Simulation summary

Crystal; Symmetry; Case; Theory; Remark; Result; experimental value
fcc W; -; -; DFT-PBE; -; "theoretical density 18.60 g/cc; mean nearest-neighbour distance 2.852 Å; a-axis lattice constant 4.034 Å; avg. NN distance at the W site (12 neighbors) 2.852 Å"; "W (Im-3m): density 19.3 g/cm³ (bulk); W (γ (fcc, A1), Fm-3m): a = 4.13 Å (film, 298 K)"
monoclinic HfMoO5; Cm; Cm ordered phase, 71% dissimilar pairs; DFT (LDA); doubtful; electron effective mass 2.23 m0; -
trigonal Pb6S5Se; P-3m1; -; revPBE; -; calculated band gap 0.55 eV; -
orthorhombic InAlPSb; Pmm2; at the lattice parameters of InGaPSb; PBE+D3(BJ); -; calculated band gap 0.17 eV; -
A15 Cr3Si; -; biaxially strained by -3.6% in the (111) plane; LAK; -; "density of states within about 0.2 eV of the Fermi energy 0.625 states/eV per atom; strain-induced change in total energy 53.09 meV/atom; average in-plane stress (tensile positive) -21.27 GPa"; -
rocksalt MgS; Fm-3m; biaxially strained by +3% in the (001) plane; DFT-PBE; -; average volume per atom 18.6 Å³/atom; unstrained MgS (Fm-3m): volume 17.61 Å³/atom (diffraction)
rhombohedral Sb2Te3; R-3m; -; r2SCAN+D4; -; calculated lowest direct band-gap energy E_dir 0.329 eV; -
trigonal MgZn3S3Te; P3m1; under uniaxial strain of +3% in the [11-20] direction, other dimensions fixed; DFT-PBEsol; without LO-TO splitting; top zone-centre optical mode 350 cm-1; -
WMoS4; P-3m1; +0.5% biaxial strain in the (0001) plane; GFN1-xTB (tight binding); doubtful: it relaxed to a cell whose proportions differ from the given one's by over 8%; calculated band gap 0.61 eV; unstrained WMoS4 (alloy, P63/mmc): band gap 1.4 eV (photoluminescence at ambient conditions)
rocksalt CaS; -; at a pressure of 3 GPa; DFT-HSE06; -; calculated lowest direct band-gap energy E_dir 4.461 eV; CaS (NaCl structure, Fm-3m) at ambient pressure: smallest direct gap 5.34 eV (2 K, at X)
cubic Na3LiO2; Pn-3m; -; DFT (LDA); doubtful; direction-averaged hole mass m_h (harmonic mean) 1.387 m0; -
orthorhombic SnSi5; Imm2; at a pressure of 0.5 GPa; DFT-PBEsol; -; "a-axis lattice constant 3.957 Å; cell parameter along the b axis 11.87 Å; c 5.614 Å; theoretical density 3.264 g/cc; mean nearest-neighbour distance 2.381 Å; smallest first-neighbour distance of tin 2.543 Å"; -
Sr2GaSbO6; P4/mmm; on the lattice of Ba2GaSbO6; DFT-HSE06; -; calculated lowest direct band-gap energy E_dir 1.935 eV; -
CaMnBi2; I-4m2; +4.5% uniaxial strain along [100]; DFT-PBEsol; -; magnetization M 0.00 μ_B/atom; -
cubic Sn3Si5; P-43m; -; DFT-r2SCAN; -; "theoretical density 4.088 g/cc; mean nearest-neighbour distance 2.474 Å; a-axis lattice constant 5.865 Å; avg. NN distance at the Si site (4 neighbors) 2.515 Å"; -
cubic NbTe2; Pa-3; at the lattice parameters of ReTe2; DFT-r2SCAN; -; density of states within about 0.4 eV of the Fermi energy 1.028 states/eV per atom; -